Calculated properties

NbCsB2O6 (Pmn21), geometry optimized with r2SCAN
functional: HSE06 with spin-orbit coupling
calculated band gap: 4.8 eV

ZnEr2BaO5 (Pnma)
functional: HSE06 hybrid DFT
remark: 4f levels left out
calculated band gap: 4.7 eV

SnBaS2 (P21/c)
functional: PBE0
calculated band gap: 2.9 eV
measured: band gap 2.4 eV (monoclinic)

scheelite-type WBaO4 (I41/a), geometry optimized with r2SCAN
functional: r²SCAN with its own U and V
calculated band gap: 5.8 eV

CdI2-type VCl2 (P-3m1)
functional: HSEsol
calculated band gap: 4.1 eV

ZnAs (Pbca), on the r2SCAN structure
functional: G0W0@r²SCAN
calculated band gap: 0.9 eV
measured: band gap 0.9 eV (diffuse reflectance)

CdTbCsSe3 (Cmcm), at the r2SCAN+rVV10 geometry
functional: G0W0@HSE06
remark: 4f levels left out
calculated band gap: 3.9 eV
measured: band gap 2.67 eV (single crystal, (010) face)

α-NaFeO2-type BiKSe2, at the r2SCAN+rVV10 geometry
functional: r²SCAN0
calculated band gap: 2.6 eV
measured: band gap 1.09 eV (powder, diffuse reflectance)

BeLi2F4 (R-3)
functional: BEEF-vdW
calculated band gap: 7.6 eV

Mn2BaP2 (I4/mmm)
functional: r²SCAN+D3
calculated band gap: 0.4 eV

beta-GeS2 (P21/c)
functional: HSE06+D3
calculated band gap: 3.5 eV
measured: GeS2 (amorphous): optical gap 3.15 eV

SnCdNa2S4 (C2)
functional: r²SCANh
calculated band gap: 3.1 eV